{"formula": "C1 Si1", "sg": "P-6m2", "xc": "GFN1-xTB (tight binding)", "average volume per atom [Å3/atom]": 9.8, "measured": "C1 Si1 (R3m): volume = 10.33 Å³/atom (diffraction)"}